First-principles data

| Formula | Symmetry | System | Theory | Remark | Calculated electronic band gap [eV] | lab value |
|---|---|---|---|---|---|---|
| HCl | Cmc21 | - | HSE06 | - | 7.27 | - |
| YBrCl4 | P2_1 | - | r2SCAN+rVV10 | - | 1.87 | - |
| Cd(NO3)Cl | Pc | - | DD-r2SCANH with spin-orbit coupling | - | 7.01 | - |
| Sr(PF6)Cl | P4/nmm | - | r2SCAN | - | 6.63 | - |
| NbTe4I | P-1 | - | r2SCAN+D4 | - | 0.44 | - |
| NaAgY2S4 | P2/m | - | HSE06 | - | 2.86 | - |
| strontium hydride bromide (SrHBr) | P4/nmm | - | DD-r2SCANH with spin-orbit coupling | - | 5.94 | - |
| Mo2Re | I4/mmm | - | r2SCAN | - | 0.00 | Mo2Re (phase not stated): band gap = 0 eV (a metal, no gap) |
| WCdAs2 | P-6m2 | - | HSE06 | - | 0.00 | - |
| TlLaO2 | R-3m | - | DD-r2SCANH with spin-orbit coupling | - | 3.10 | - |
| KSrBi | P4/nmm | - | HSE06 | - | 1.23 | - |
| LiZr2N3 | Cmcm | - | r2SCAN | - | 0.79 | - |
| NdOs2B2 | Fddd | - | r2SCAN | 4f levels left out | 0.00 | - |
| Y2O2IBr | R3m | - | HSE06 | - | 3.19 | - |
| Mg2SnSe4 | Pnma | start: r²SCAN | GW (G0W0@r2SCAN) | - | 2.89 | - |
| MoTcAlSi2 | I4mm | - | r2SCAN | - | 0.00 | - |
| Si2TeS3 | C2 | - | r2SCAN | - | 2.52 | - |
| TlBCl4 | I41/a | - | HSE06 | - | 5.31 | - |
| CaPtO3 | Cmcm | - | r2SCAN | - | 1.66 | - |
| RbLaS2 | R-3m | - | HSE06 | - | 3.47 | RbLaS2 (R-3m): optical gap = 3.84 eV (at room temperature, from photoluminescence excitation spectra, on an Eu-doped single crystal) |
| FePd2Cu | I4/mmm | - | PBE | - | 0.00 | - |
| Sr2VN3 | C2/c | - | HSE06 | - | 2.59 | - |
| 1T-titanium disulphide | P-3m1 | - | HSE06 | - | 0.64 | band gap = 0.17 eV (1T) |
| lutetium oxide chloride (LuOCl) | P4/nmm | - | HSE06 | - | 6.16 | - |